formula & space group & case & theory & remark & result & lab value \\
\hline
RuCuAl4 & P4/mmm & (101) surface, 13.4 Å film & DFT (PBE) & doubtful: it includes the strain energy of another functional's geometry & specific surface energy 1.2 J/m2 & - \\
rock-salt PbS (001) & - & film 5.9 angstroms in thickness & DFT (PBEsol) & - & calculated band-gap energy 1.5 eV & bulk PbS (Fm-3m): band gap = 0.41 eV (bulk) \\
alpha-MoSi2 (001) & I4/mmm & film 15.7 angstroms in thickness & DFT-LDA & - & average DOS within approximately ±0.2 eV of the Fermi level 0.258 states/eV per atom & - \\
alpha-cristobalite GeO2 (001) & P41212 & film 10.8 angstroms in thickness & SevenNet-0 (machine-learned potential) & - & specific surface energy 1.3 J/m2 & - \\
V & Im-3m & - & r2SCAN meta-GGA & - & volume per atom 13 A^3/atom & volume = 13.83 Å³/atom (diffraction) \\
Au & Im-3m & - & PET-MAD-S 1.6 (machine-learned potential) & - & second-order elastic constant C11 107.0 GPa; second-order elastic constant C12 124.8 GPa; second-order elastic constant C44 51.37 GPa & - \\
Cu2GaAlO4 & P-3m1 & neutral Ga vacancy, 32-atom cell, from the pure elements & r2SCAN meta-GGA & doubtful: it includes the strain energy of another functional's geometry & E_f 7.1 eV & - \\
MoTi & Pm-3m & neutral molybdenum vacancy, 32-atom cell, Mo-rich growth conditions & DFT (PBE) & doubtful: it includes the strain energy of another functional's geometry & E_f 1.7 eV & - \\
ordered WTaS1.5Te1.5Se & P3m1 & - & rVV10 & - & unit-cell edge length a 3.454 Å; cell parameter along the c axis 26.55 Å & - \\
Na2SeO4 & Fddd & - & DFT (PBE) & - & volume per atom 15 A^3/atom & volume = 13.94 Å³/atom (diffraction) \\
L12 Ni3Fe & Pm-3m & - & DFT (PBEsol) & - & average DOS within approximately ±0.2 eV of the Fermi level 0.718 states/eV per atom; average Fermi velocity 3.074 10⁵ m/s; near-E_F spin polarization -57.17 %; largest atomic spin magnetic moment 2.866 μ_B & ordered moment = 2.97 μB (Cu3Au type, for Fe, ordered, neutron diffraction) \\
W3VS8 & Pmm2 & - & rev-vdW-DF2 & - & average DOS within approximately ±0.4 eV of the Fermi level 0.234 states/eV per atom & - \\
CoFe (110) & Pm-3m & film 7.9 angstroms in thickness & DFT (PBE) & doubtful: it includes the strain energy of another functional's geometry & specific surface energy 2.3 J/m2 & - \\
K2O6BrCl & R3m & neutral K vacancy (site 1 of 2), 70-atom cell & HSEsol & doubtful & net μ_spin per cell 1 μ_B & - \\
Ir3Pt (0001) & P63/mmc & film 9.0 angstroms in thickness & DFT (PBEsol) & - & electron work function 5.7 eV & - \\
HgZn2SeTe2 (100) & Imm2 & film 6.4 angstroms in thickness & DFT (PBEsol) & - & calculated E_g^dir 1.227 eV & - \\
HgTiN2 (11-20) & P3m1 & film 5.1 angstroms in thickness & DFT (PBE) & - & average nearest-neighbour interatomic distance 1.897 Å; film thickness (nucleus to nucleus) 3.663 Å; shortest interatomic contact 1.743 Å & - \\
NaSb & P21/c & (001) surface, 16.7 Å film & DFT (PBEsol) & - & electron affinity (EA) 2.6 eV & - \\
InS & P-6m2 & - & HSE06@PBE & - & calculated max. energy gap near E_F 1.458 eV; calculated highest occupied to lowest unoccupied eigenvalue gap 1.458 eV & InS (Pnnm): band gap = 1.9 eV (single crystal, 300 K, optical measurements) \\
cubic SrF2 (110) & - & film 8.2 angstroms in thickness & r2SCAN meta-GGA & - & average nearest-neighbour interatomic distance 2.439 Å; film thickness (nucleus to nucleus) 6.129 Å; shortest interatomic contact 2.409 Å & - \\
PdCoO2 delafossite & - & neutral palladium vacancy, vs. pure elements, 28 atoms/cell & DFT (PBEsol) & - & E_f 1.6 eV & - \\
ordered In0.5Ga0.5Sb (11-20) & P3m1 & film 6.7 angstroms in thickness & DFT (PBEsol) & - & ionization potential (IP) 4.9 eV & - \\
ordered Ta0.5Nb0.5N & P-6 & - & PET-OMat-S (machine-learned potential) & - & volume per atom 12 A^3/atom & - \\
MgZn4S5 & Imm2 & - & DFT (PBEsol) & - & CBM effective mass 0.18 m0 & - \\
MoTe2 & - & sheet & HSEsol & - & ionization potential (IP) 5.3 eV & - \\
ordered Sn0.25Ge0.25Si0.5O2 & Pm & neutral antisite germanium on the silicon sublattice (site 2 of 2), 48-atom simulation cell & r2SCAN meta-GGA & - & calculated max. energy gap near E_F 3.138 eV; calculated highest occupied to lowest unoccupied eigenvalue gap 3.138 eV & - \\
GaAl2P3 & Imm2 & - & r2SCAN meta-GGA & - & calculated band-gap energy 1.9 eV & - \\
ordered Sc0.5In0.25Ga0.25N & P2/m & zinc on the gallium site, 1 out of 4 & DFT (PBE) & - & unit-cell edge length a 5.440 Å; b lattice parameter 3.234 Å; cell parameter along the c axis 5.581 Å; average distance from the dopant site to its 6 nearest neighbors 2.310 Å; relative change in volume per atom 0.465 % & - \\
MgPb3 & P-6m2 & (11-20) surface, 3.5 Å film & PET-OMAD-S (machine-learned potential) & - & specific surface energy 0.5 J/m2 & - \\
ReMo3S3Se2Te3 & Cm & - & PBE+D3(BJ) & - & enthalpy of formation -0.5 eV atom⁻¹ & - \\
PtAu & R-3m & - & DFT (PBE) & - & enthalpy of formation 0.0 eV atom⁻¹ & - \\
Ti4C3N & R-3m & (11-20) surface, 4.5 Å film & r2SCAN meta-GGA & doubtful: it includes the strain energy of another functional's geometry & specific surface energy 3.9 J/m2 & - \\